{"compound": "rhombohedral InTiS2", "space_group": "R-3m", "method": "r²SCAN", "bulk modulus [GPa]": 47}
{"compound": "monoclinic RbAsS6", "space_group": "P21/m", "method": "r2SCAN+rVV10", "shear modulus [GPa]": 5, "Young's modulus [GPa]": 12}
{"compound": "cubic PtSO4", "space_group": "Im-3m", "method": "r²SCAN", "bulk modulus [GPa]": 41}
{"compound": "orthorhombic Ho5Pt4", "space_group": "Pnma", "method": "r²SCAN", "remark": "4f moments left out", "net magnetic moment [μB/atom]": 0.00}
{"compound": "monoclinic Sn4B2O11", "space_group": "P2", "method": "HSE", "theoretical band gap [eV]": 3.27}
{"compound": "Ru3B", "space_group": "P-3m1", "method": "r²SCAN", "formation energy [eV/atom]": -0.11}
{"compound": "tetragonal ordered ZnGe0.5Si0.5As2", "space_group": "I-4", "method": "r²SCAN", "electronic permittivity by r2SCAN": 12.11}
{"compound": "HgCdP8", "space_group": "P-1", "method": "r2SCANh", "theoretical least direct gap [eV]": 1.41, "theoretical band gap with spin-orbit coupling [eV]": 1.33, "density [g/cm³]": 4.43, "energy above competing phases [meV/atom]": 20}
{"compound": "C15 TiCr2", "method": "r²SCAN", "volume [Å³/atom]": 13.2, "measured": "TiCr2 (P63/mmc): volume 14.05 Å³/atom (diffraction)"}
{"compound": "CaAl4O7", "space_group": "C2/c", "method": "HSE", "theoretical least direct gap [eV]": 5.87}
{"compound": "monoclinic Al4Sb2Te2Se", "space_group": "Cc", "method": "r2SCAN+rVV10", "volume [Å³/atom]": 29.8}
{"compound": "Ti3Sn2O8", "space_group": "R32", "method": "r²SCAN", "density [g/cm³]": 4.04, "energy above competing phases [meV/atom]": 66, "cohesive energy [eV/atom]": 6.00}
{"compound": "monoclinic MgWN2", "space_group": "P21/m", "method": "r²SCAN", "volume [Å³/atom]": 10.0}
{"compound": "trigonal Sc3In3Se4S2", "space_group": "P-3m1", "method": "the study of doping limits (r2SCAN+rVV10, against HSE06's band edges)", "p-type doping limit above the valence-band top [eV]": -0.68, "n-type doping limit below the conduction-band bottom [eV]": 0.83}
{"compound": "Hf2As4O13", "space_group": "P21", "method": "r²SCAN", "volume [Å³/atom]": 15.9}
{"compound": "orthorhombic Mn5GeSi2", "space_group": "Cmcm", "system": "interstitial H (H_i)", "method": "r²SCAN", "binding energy of one added H atom [eV]": -0.03, "volume that one added H atom takes up [Å³]": -0.3, "change of the cell's net moment with one H atom added [μB]": -0.16, "net moment lost on adding one H atom [μB]": 0.16}